First-principles data

Crystal & Space group & System & experimental value & Functional & Remark & IP [eV] \\
\hline
tetraphosphorus heptoxide (110) surface & P2$_1$/c, monoclinic & - & - & r2SCAN+rVV10 & - & 6.88 \\
CdSiN2 & Pna21 & (100) surface & - & r2SCAN+rVV10 & - & 5.26 \\
Cu$_3$NbTe$_2$Se$_2$ (110) surface & Cmm2, orthorhombic & - & - & r2SCAN+rVV10 & - & 4.63 \\
Ba2SiS4 & P21/m & (10-1) surface & - & r2SCAN & - & 4.51 \\
Ba$_2$ZnTeO$_6$ (111) surface & Fm-3m, cubic & - & - & PBEsol & - & 4.77 \\
cubic cadmium telluride (110) surface & - & - & ionisation energy 5.78 eV ((110) face) & r2SCAN+rVV10 & - & 5.52 \\
BaLa$_2$ZnO$_5$ (102) surface & I4/mcm, tetragonal & - & - & r2SCAN+rVV10 & - & 4.09 \\
Tl$_2$SeS (001) surface & Fmmm, orthorhombic & - & - & r2SCAN+rVV10 & - & 4.52 \\
Ho2O2Se & P-3m1 & (01-11) surface & - & r2SCAN+rVV10 & 4f levels left out & 4.98 \\
MgGa$_2$Te$_4$ (0001) surface & P-3m1, trigonal & - & - & r2SCAN+rVV10 & - & 4.68 \\
Ba2AuBi & Fm-3m & (111) surface & - & r2SCAN & - & 2.89 \\
Ba$_3$SeO$_6$ (111) surface & C2/m, monoclinic & - & - & r2SCAN+rVV10 & - & 5.30 \\
ZnAl$_4$As$_4$Se (11-20) surface & R3m, rhombohedral & - & - & r2SCAN & - & 5.61 \\
Na$_3$Mg$_2$F$_7$ (001) surface & I4/mmm, tetragonal & - & - & r2SCAN+rVV10 & - & 7.97 \\
Ga$_2$AlN$_3$ (010) surface & Imm2, orthorhombic & - & - & r2SCAN & - & 6.04 \\
PbPo & Fm-3m & (100) surface & - & r2SCAN+rVV10 & - & 4.62 \\
Bi$_2$S$_6$O$_{21}$ (001) surface & P-1, triclinic & - & - & r2SCAN & - & 9.30 \\
Magnéli phase V$_6$O$_{11}$ (103) surface & - & - & - & r2SCAN+U & - & 5.58 \\
KHf2N3 & Cmcm & (001) surface & - & r2SCAN & - & 3.44 \\
AgMg2AlSe4 & I-42m & (102) surface & - & r2SCAN+rVV10 & - & 5.81 \\
kotoite-type magnesium orthoborate (011) surface & - & - & - & r2SCAN+rVV10 & - & 6.64 \\
lanthanum sulfide (100) surface & Pnma, orthorhombic & - & - & r2SCAN+rVV10 & - & 6.14 \\
TlCu$_3$S$_2$ (001) surface & C2/m, monoclinic & - & - & r2SCAN+rVV10 & - & 3.57 \\
Na2O & Fm-3m & (111) surface & - & r2SCAN+rVV10 & - & 3.18 \\
Sm$_6$NpO$_{12}$ (0001) surface & R-3, rhombohedral & - & - & r2SCAN & 4f levels left out & 5.38 \\
La3SbO7 & Cmcm & (101) surface & - & r2SCAN & - & 5.88 \\
wolframite-type magnesium molybdate (010) surface & - & - & - & r2SCAN & - & 7.18 \\
BiMg2VO6 & Cmcm & (130) surface & - & r2SCAN & - & 5.80 \\
Zn2TeS & Cm & (010) surface & - & r2SCAN+rVV10 & - & 5.78 \\
rock-salt ScN & Fm-3m & (100) surface & - & r2SCAN+rVV10 & - & 3.74 \\
Sr4Al6O12Se & I-43m & (110) surface & - & r2SCAN & - & 4.39 \\
Bi3SbO7 & P-1 & (110) surface & - & r2SCAN & - & 4.97 \\